1. delafossite CuInO2 (No. 166), under uniaxial strain of -0.75% in the [11-20] direction: r²SCAN strain-induced change in total energy 0.346 meV atom⁻¹, σ (uniaxial, tension positive) -1.082 GPa
2. alpha-Bi2SeO5 (Aem2), +1.6% uniaxial strain along [001]: r²SCAN+D3(BJ) longest Bi–neighbour distance in the first coordination sphere 2.255 Å, average transverse strain -0.475 %
3. MgZn2O3 (No. 25): r²SCAN0 calculated Eg 4.09 eV [measured: MgZn2O3 (alloy, P63mc): band gap = 3.99 eV (film, optical transmission)]
4. In5As4Sb (No. 44): r²SCAN V/N 29.8 Å^3/atom
5. Sc2NiAl (No. 123): r²SCAN in-plane ρλ product 12.38 10⁻¹⁶ Ω m², bulk resistivity × MFP, c direction 39.39 10⁻¹⁶ Ω m²
6. wurtzite ZnSe (No. 186), (10-10) biaxial strain, ε = -4.5%: PBEsol+D3(BJ) V/N 20.6 Å^3/atom [measured: unstrained ZnSe (P63mc): volume = 22.39 Å³/atom (diffraction)]
7. Nb2GaAl3 (No. 166), at 3 GPa: PBEsol (remark: without LO-TO splitting) highest optical phonon frequency at Γ 557 1/cm
8. CuInAl3GaO8 (No. 160): r²SCAN+D3(BJ) (remark: doubtful: it includes the strain energy of another functional's geometry) ΔHf -2.46 eV/atom
9. La3As2Bi (No. 164): SCAN electronic density of states near the Fermi level (within about 0.2 eV) 0.139 states/eV per atom
10. TaTi3Ge2 (I4mm): r²SCAN+D3(BJ)-ATM electronic density of states near the Fermi level (within about 0.2 eV) 0.688 states/eV per atom
11. In6Al2Sb5As3 (No. 8): r²SCANh calculated Eg 0.66 eV
12. Zr4AgCu (No. 97): PBEsol V/N 19.5 Å^3/atom
13. Mn3Ir (Pm-3m): HISS electronic density of states near the Fermi level (within about 0.2 eV) 0.587 states/eV per atom, spin polarization around the Fermi energy -30.35 %, maximum local spin moment 3.813 Bohr magnetons [measured: Mn3Ir (L12 (AuCu3 type), Pm-3m): ordered moment = 2.6 μB (for Mn)]
14. MnCo4Ga3 (No. 166), -3.6% biaxial (0001) strain at constant perpendicular cell length: PBEsol+DMFT largest paramagnetic-state d-shell local moment at long times 3.229 Bohr magnetons, max. instantaneous d moment 3.447 Bohr magnetons
15. BeAg2SnTe4 (No. 121): PBEsol bulk modulus K 49 GPa
16. InGa3As4 (No. 25), (010) biaxial strain, ε = +1%: r²SCAN calculated Eg 0.46 eV [measured: In0.25Ga0.75As (alloy, F-43m): band gap = 1.18 eV (film, strained on GaAs, optical measurement)]